* ordered Rb₀.₅Na₀.₅AgCl₂ (space group #23): r2SCAN+rVV10 shifted to the HSE06 gap refractive index at 589 nm (along a) 1.86, refractive index at 589 nm (along b) 1.85, refractive index at 589 nm (along c) 1.78
* FrCuF3 (space group I4/mcm): r2SCAN shifted to the HSE06 gap refractive index at 589 nm (across c) 1.59, refractive index at 589 nm (along c) 1.73
* Mg3Ga2Cr12Se24 (space group I-4m2): r2SCAN shifted to the HSE06 gap refractive index at 589 nm (across c) 3.55, refractive index at 589 nm (along c) 3.62
* LaRh(BO3)2 (space group R-3): r2SCAN shifted to the HSE06 gap refractive index at 589 nm (across c) 2.06, refractive index at 589 nm (along c) 1.93
* TcCd$_2$Br$_8$ (space group C2/m, no. 12): r2SCAN+rVV10 shifted to the HSE06 gap refractive index at 589 nm (at 19° from a) 2.31, refractive index at 589 nm (at 3° from b) 2.35, refractive index at 589 nm (at 19° from c) 2.41
* IrPuCaO$_6$ (space group P-31c, no. 163): r2SCAN shifted to the HSE06 gap refractive index at 589 nm (across c) 0.10, refractive index at 589 nm (along c) 2.06
* NpAc$_3$K$_3$S$_8$ (space group R-3m, no. 166): r2SCAN+rVV10 shifted to the HSE06 gap refractive index at 589 nm (across c) 2.13, refractive index at 589 nm (along c) 1.98
* WMgO$_4$ (space group P2/c, no. 13): r2SCAN shifted to the HSE06 gap refractive index at 589 nm (at 6° from c) 2.05, refractive index at 589 nm (along b) 2.08, refractive index at 589 nm (nearly perpendicular to the bc plane) 2.13; vs measured: refractive index = 1.988 (at 633 nm, least principal value, prism coupler)